DFT results

- ZrTi2NiSi4 (space group Pm), +1.5% shear strain between [100] and [010]: r²SCAN density of electronic states g(E) within roughly 0.2 eV on either side of the Fermi level 0.515 states/eV per atom
- K2AgF3 (space group P-3m1): GGA-PBE c33 50.54 GPa, c44 8.90 GPa
- Sm2TiAlO6 (space group P4/mmm), at 1.5 GPa: GGA-PBE magnetic moment per atom 1.1 μ_B/atom
- In3Ga5N8 (space group Pm), +1.5% biaxial strain in the (001) plane: GFN1-xTB (tight binding) volume 15 Å3/atom
- MnNiP (space group P-62m): GGA-PBEsol magnetic moment per atom 0.7 μ_B/atom
- HfZr3CN3 (space group Amm2), -3.6% uniaxial strain along [001]: GGA-PBE volume 12 Å3/atom
- Al2PAs (space group R3m), at 3 GPa: GFN1-xTB (tight binding) volume 21 Å3/atom
- Rb2Au2Ti2PN3 (space group Fmm2): GGA-PBEsol crystal density 5.144 g/cm³, mean nearest-neighbor separation 2.151 Å, unit-cell parameter a 6.517 Å, b-axis lattice constant 8.796 Å, lattice constant c 16.53 Å, avg. NN distance at the Au site (4 neighbors) 2.541 Å
- orthorhombic ZnSiN2 (space group Pna21), -3% uniaxial strain along [001]: DFT-LDA volume 10 Å3/atom
- gallium telluride, two-dimensional (2D) nanosheet, +1.2% biaxial strain in its plane: HSE06@PBE calculated Eg 2.1 eV
- LiVF3 (space group R-3), +1% biaxial strain in the (0001) plane: GGA-PBEsol magnetic moment per atom 0.0 μ_B/atom
- magnesium metasilicate (space group Pbcn): DFT-LDA unit-cell parameter a 9.209 Å, b-axis lattice constant 8.620 Å, lattice constant c 5.281 Å, crystal density 3.181 g/cm³, mean nearest-neighbor separation 1.692 Å, distance from silicon to the closest atom in its first coordination shell 1.593 Å; vs expt.: a = 9.25, b = 8.74, c = 5.32 Å (diffraction, on the paper's own axes), density = 3.1 g/cm³ (protoenstatite, 293 K)
- GeSc2Se2Te2, two-dimensional (2D) nanosheet: GGA-PBE mean nearest-neighbor separation 2.744 Å, out-of-plane distance between the outermost atoms 10.81 Å, unit-cell parameter a 3.983 Å, avg. NN distance at the Sc site (6 neighbors) 2.876 Å
- Zn6SSe5 (space group P3m1): vdW-DF-cx hole effective mass (harmonic mean over directions) 0.299 m_e
- InGa2N3 (space group Cm), -3% biaxial strain in the (001) plane: PBE+D3(BJ) calculated Eg 0.7 eV
- SnSiO4 (space group Cmmm), -1% biaxial strain in the (001) plane: DFT-LDA lowest zone-center optical phonon frequency (negative if imaginary) 125.1 cm⁻¹
- SbFeO3 (space group R3c), spins alternating (0001) planes: DFT-LDA largest on-site spin moment 3.320 Bohr magnetons
- LaIn3 (space group Pm-3m): CHGNet 0.3.0 (machine-learned potential) shear modulus (VRH average) 3.28 GPa, isotropic Young's modulus in the Voigt–Reuss–Hill (VRH) scheme 9.61 GPa, c11 48.44 GPa, c12 43.65 GPa, c44 4.05 GPa, Poisson's ratio (Voigt–Reuss–Hill average) 0.465
- InGaAs2 (space group P3m1), +0.8% biaxial strain in the (0001) plane: r²SCAN lowest zone-center optical phonon frequency (negative if imaginary) 38.29 cm⁻¹
- GeSi3 (space group P-6m2), +1.5% biaxial strain in the (11-20) plane: GGA-PBEsol volume 21 Å3/atom
- zirconium nitride (space group P63/mmc), +0.75% shear strain between [11-20] and [0001]: GGA-PBE density of electronic states g(E) within roughly 0.2 eV on either side of the Fermi level 0.274 states/eV per atom, E(ε) − E(0) 0.242 meV/atom, tangential stress 0.819 GPa
- PZT 50/50 (space group Pmm2): GGA-PBE volume 14 Å3/atom
- rock salt hafnium nitride (space group Fm-3m), at 10 GPa: revPBE density of electronic states g(E) within roughly 0.2 eV on either side of the Fermi level 0.301 states/eV per atom, average band velocity magnitude at EF 10.96 10⁵ m/s
- PbSi4C5 (space group I-4m2): GFN1-xTB (tight binding) shear modulus (VRH average) 115.9 GPa, isotropic Young's modulus in the Voigt–Reuss–Hill (VRH) scheme 286.9 GPa, c11 375.9 GPa, c12 51.55 GPa, c13 126.3 GPa